Simulation summary

CaPtP in I41md by r²SCAN => volume 19.5 Å³/atom
Pd4ZnAl3 in Im-3m by r²SCAN => volume 14.1 Å³/atom
Ag1 O2 Pb1 in R-3m, no. 166 by r²SCAN => volume 14.8 Å³/atom
CaMgGe2O6 in R3 by r²SCAN => volume 10.6 Å³/atom
Cr1 Mn1 N2 in P4/mmm, no. 123 by r²SCAN => volume 9.1 Å³/atom
KBeBr3 in C2/m by r2SCAN+rVV10 => volume 29.6 Å³/atom
Cl3 In1 K1 in R-3, no. 148 by r2SCAN+rVV10 => volume 31.0 Å³/atom
O8 Pr6 Se1 in P-31m, no. 162 by r²SCAN => volume 17.6 Å³/atom
Br5 Pt1 Rh1 S1 in P-1, no. 2 by r2SCAN+rVV10 => volume 25.1 Å³/atom
Ni1 P1 V1 in Pnma, no. 62 by r²SCAN => volume 11.7 Å³/atom
ThAuAl in P-62m by r²SCAN => volume 22.7 Å³/atom
Sb2 V1 in I4/mcm, no. 140 by r2SCAN+D4 => volume 21.0 Å³/atom; vs measured: volume 20.18 Å³/atom (293 K, diffraction)